DFT-PBEsol gives monoclinic Cu₂SiS₃ (biaxial ε∥ = +1.5%, (001) plane) a computed energy gap of 1.13 eV. In experiments on unstrained Cu2SiS3 (Cc), the band gap is 2.56 eV (powder). PET-OMat-S (machine-learned potential) gives Zr₃C₄ (Immm, #71) (remark: without LO-TO splitting) a highest Γ-point phonon frequency of 1107 cm^-1. DFT-HSE06 gives Mg₆Te₅Se (C2/m, #12) a computed lowest direct band-gap energy E_dir of 1.156 eV, a modulus of rigidity (Hill average) of 34.92 GPa, an isotropic Young's modulus in the Voigt–Reuss–Hill (VRH) scheme of 85.79 GPa, a Voigt-Reuss-Hill Poisson ratio ν_VRH of 0.228, a polycrystalline longitudinal sound velocity of 4.561 km/s and a shear sound speed (polycrystalline) of 2.706 km/s. DFT-r2SCAN gives LaAuSe2 (Pc) a ΔEf of -1.42 eV/atom.